Q: What does hybrid DFT (HSE06) give for HfSe2 (Pnma)?
A: The computed lowest direct band-gap energy E_dir is 0.839 eV.
In the lab, HfSe2 (1T, P-3m1) shows a smallest direct gap of 2.02 eV (reflectivity).